Computed values

PBEsol run on tetragonal intermetallic TiTaCo₃Al₃ (P-4m2, tetragonal) finished: average volume per atom = 13.2 Å3/atom
PBE0 run on WMoSe4 (P-6m2), -1.5% biaxial strain in the (0001) plane finished: calculated bandgap energy = 1.98 eV; vs experiment: Mo0.5W0.5Se2 (monolayer, P63/mmc): optical gap 1.65 eV (monolayer, 12 K, photoluminescence)
PBEsol run on rhombohedral sodium tantalum oxide NaTaO₃ (R3c, rhombohedral) finished: calculated bandgap energy = 2.68 eV; vs experiment: NaTaO3 (orthorhombic perovskite, Pnma): band gap 4.0 eV
HSE06 run on trigonal Hg₃Zn₃SeTe₅ (P3m1, trigonal), +1.5% biaxial strain parallel to (0001), zero out-of-plane strain finished: calculated E_g^dir = 0.504 eV
PBE run on monoclinic Al₂GeSiO₇ (Cm, monoclinic) finished: density = 3.735 g/cm³, mean nearest-neighbour (NN) spacing = 1.714 angstrom, length of lattice vector a = 6.429 angstrom, length of lattice vector b = 7.890 angstrom, c-axis length = 4.969 angstrom, lattice parameter β (conventional cell) = 109.9 degrees
PET-OMAD-S (machine-learned potential) run on TiSi (Cmmm), +2.25% shear strain between [010] and [001] finished: energy difference ΔE with respect to the unstrained lattice = 0.704 meV atom⁻¹, shearing stress = 0.680 GPa
SCAN run on WCrSe6 (P4/mmm) finished: electronic DOS in a window of about ±0.2 eV centered on the Fermi energy = 0.584 states/eV per atom, spin polarisation near the Fermi level = 12.79 %, maximum spin magnetic moment on a single atom = 2.551 μB
revTPSS run on TiNbCSi (R3m), at 6 GPa finished: electronic DOS in a window of about ±0.2 eV centered on the Fermi energy = 0.560 states/eV per atom, avg. Fermi velocity v_F = 4.388 10⁵ m/s